DFT results

| formula | symmetry | system | method | remark | result | experimental value |
|---|---|---|---|---|---|---|
| CMn2 | C2/m | spins parallel | MGGAC | - | DOS within ~0.4 eV of EF 0.518 states/eV per atom; spin polarization around the Fermi energy -8.88 %; max. atomic spin moment ms 2.607 μ_B | - |
| MgSbTe2I | C2/m | - | PET-OMAD-S (machine-learned potential) | - | bulk elastic modulus 23 GPa | - |
| MnFe3N4 | P-43m | - | HSE06 | - | net magnetic moment μ 0.33 μB/atom | - |
| cubic Co4IrTi | F-43m | - | PBEsol | - | formation energy from the elements -0.23 eV atom⁻¹ | - |
| tetragonal Eu4MgSr | P4/mmm | - | PBEsol | - | G_VRH 11.94 GPa; Hill-averaged Young's modulus 29.10 GPa; elastic tensor component C11 31.64 GPa; elastic tensor component C12 5.93 GPa; elastic tensor component C13 14.25 GPa; elastic tensor component C33 23.11 GPa | - |
| Zn4O3Te | I-42m | - | MACE-MPA-0 (machine-learned potential) | - | average volume per atom 15.4 Å3/atom | - |
| monoclinic O8S2Zr | C2/m | - | rev-vdW-DF2 | - | average volume per atom 13.1 Å3/atom | O8S2Zr (Pnma): volume 11.60 Å³/atom (diffraction) |
| Mg2Al2Se3Te2 | P-3m1 | - | MGGAC | - | CBM effective mass 0.35 m_0 | - |
| orthorhombic Ti7W5 | Cmmm | - | EAM (force field) | - | bulk elastic modulus 179 GPa | - |
| Sc4Ag2AuAl | R-3m | - | HSE06 | without LO-TO splitting | highest phonon wavenumber at q = 0 (without LO–TO splitting) 278 1/cm | - |
| rhombohedral Sc2SnTe4 | R3m | - | rev-vdW-DF2 | - | DOS within ~0.2 eV of EF 0.221 states/eV per atom; E − E(I-4m2) -63.28 meV/atom | - |
| tetragonal copper vanadium selenide | I-42m | - | PBEsol | - | average volume per atom 20.3 Å3/atom | - |